Task: estimate the LAK result for zinc-blende cadmium selenide(1 1 0) (d_slab = 8.8 Å).
Answer: valence band maximum below the vacuum level 6.10 eV
Measurements on CdSe (wurtzite, P63mc) find an ionisation energy of 6.62 eV ((110) face, photothreshold).

Task: estimate the DFT-PBEsol result for the (11-20) surface of InScSe3 in P63/mmc (6.5 Å film).
Answer: valence band maximum below the vacuum level 5.22 eV

Task: estimate the DFT-PBE result for rock-salt cesium chloride(0 0 1) (d_slab = 13.8 Å).
Answer: valence band maximum below the vacuum level 5.78 eV
As measured, CsCl (Pm-3m) has an ionisation energy of 7.71 eV (photoelectric threshold).

Task: estimate the r2SCAN+D4 result for a nanosheet of monoclinic BiSbTe3 in P2/m, #10 (thickness 1 layer).
Answer: valence band maximum below the vacuum level 5.24 eV

Task: estimate the DFT (LDA) result for the (001) surface of rutile TiO2 in P42/mnm (8.8 Å film).
Answer: valence band maximum below the vacuum level 6.64 eV
Experimentally, the (001) surface of TiO2 (P42/mnm) has an ionisation energy of 7.36 eV (single crystal, (001) face, photoelectron spectroscopy).

Q: What does DFT (LDA) give for a sheet of GeSb2S2Te2 (remark: doubtful)?
A: The valence band maximum below the vacuum level is 5.14 eV.

Task: estimate the PBE+D3(BJ) result for a nanosheet of monoclinic ordered HfS0.5Se1.5 in C2/m, #12 (thickness 1 layer).
Answer: valence band maximum below the vacuum level 5.60 eV

Q: What does DFT-PBEsol give for orthorhombic In2GaNAs2(1 0 0) in Imm2, #44 (d_slab = 5.8 Å)?
A: The valence band maximum below the vacuum level is 4.92 eV.

Task: estimate the DFT-PBEsol result for the (010) surface of Mg2ZnO3 in Immm (8.5 Å film).
Answer: valence band maximum below the vacuum level 5.03 eV

Task: estimate the DFT-PBE result for the (100) surface of CdHgS2 in Pmn21 (8.5 Å film).
Answer: valence band maximum below the vacuum level 5.91 eV

Q: What does HSE06@PBE give for hexagonal yttrium oxysulfide(11-20) in P-3m1, #164 (d_slab = 3.8 Å)?
A: The valence band maximum below the vacuum level is 5.83 eV.

Task: estimate the DFT-PBEsol result for rhombohedral ordered CdSe0.5Te0.5(11-20) in R3m, #160 (d_slab = 6.7 Å).
Answer: valence band maximum below the vacuum level 5.41 eV

Q: What does DFT-PBE give for a nanosheet of CrCoS2Br2?
A: The valence band maximum below the vacuum level is 5.78 eV.

Task: estimate the HSE06@PBE result for orthorhombic magnesium silicon nitride(0 1 0) in Pna2_1, #33 (d_slab = 13.0 Å).
Answer: valence band maximum below the vacuum level 6.40 eV

Task: estimate the HSE06@PBE result for Sb at a substitutional site (Sb_P) in a sheet of phosphorus (P) (doped with 5.56% antimony) (remark: doubtful).
Answer: valence band maximum below the vacuum level 6.54 eV

Q: What does DFT-PBEsol give for orthorhombic ordered Sn0.5Si0.5O2(1 1 0) in C222_1, #20 (d_slab = 15.4 Å)?
A: The valence band maximum below the vacuum level is 8.31 eV.

Q: What does DFT-PBE give for a nanosheet of TiPtSe2STe (remark: doubtful)?
A: The valence band maximum below the vacuum level is 4.67 eV.

Q: What does rSCAN give for zinc-blende magnesium selenide(1 1 0) (d_slab = 12.6 Å)?
A: The valence band maximum below the vacuum level is 6.55 eV.

Task: estimate the MS2 result for the (1 0 0) surface plane of orthorhombic bismuth selenide (Bi2Se3) in Pnma, #62 (d_slab = 11.7 Å).
Answer: valence band maximum below the vacuum level 5.39 eV

Q: What does HSE06@PBE give for a film with its surfaces parallel to the (010) planes of GaAl2As3 (approx. thickness: 12 Å, orientation: {110} (parent cubic basis))?
A: The valence band maximum below the vacuum level is 5.54 eV.

Q: What does DFT-PBEsol give for trigonal ordered CuIn0.5Ga0.5O2(10-10) in P-3m1, #164 (d_slab = 8.2 Å)?
A: The valence band maximum below the vacuum level is 5.04 eV.

Q: What does DFT (LDA) give for a sheet of InSe in R3m (1 layer)?
A: The valence band maximum below the vacuum level is 6.20 eV.

Task: estimate the DFT-PBEsol result for orthorhombic KCNS(0 1 0) (d_slab = 6.6 Å).
Answer: valence band maximum below the vacuum level 6.17 eV

Q: What does PW91 give for the (1 0 0) surface plane of tetragonal potassium tetrafluoroaluminate (KAlF4) in I-4m2, #119 (d_slab = 14.6 Å)?
A: The valence band maximum below the vacuum level is 8.85 eV.

Q: What does HSE06@PBE give for α-cristobalite silica(0 0 1) in P4_12_12, #92 (d_slab = 10.6 Å)?
A: The valence band maximum below the vacuum level is 9.46 eV.
Measurements on SiO2 (amorphous) find an ionisation energy of 9.4 eV.

Task: estimate the HSE03 result for As incorporated on the S sublattice (As_S) in a sheet of copper tungsten sulfide (Cu2WS4) (doped with 6.25% arsenic) (remark: doubtful).
Answer: valence band maximum below the vacuum level 6.06 eV

Q: What does PBE+D3(BJ) give for chalcopyrite copper gallium diselenide(1 1 0) (d_slab = 7.9 Å)?
A: The valence band maximum below the vacuum level is 5.11 eV.

Q: What does DFT-PBE give for the (100) surface of HfSiO4 in P-421m (6.7 Å film)?
A: The valence band maximum below the vacuum level is 7.76 eV.

Task: estimate the HSE06@PBE result for monoclinic InGaAlN3(0 1 0) in Cm, #8 (d_slab = 9.8 Å).
Answer: valence band maximum below the vacuum level 6.09 eV

Q: What does DFT-PBE give for a sheet of Bi2Sb4Te9?
A: The valence band maximum below the vacuum level is 5.10 eV.

Task: estimate the DFT-PBE result for a sheet of ε-GaTe in P-6m2 (3 layers).
Answer: valence band maximum below the vacuum level 4.75 eV
In experiments on GaTe (C2/m), the ionisation energy is 4.95 eV.

Task: estimate the DFT-PBEsol result for monoclinic ordered Sc0.5Al0.5N(0 1 0) in Cm, #8 (d_slab = 5.1 Å).
Answer: valence band maximum below the vacuum level 4.19 eV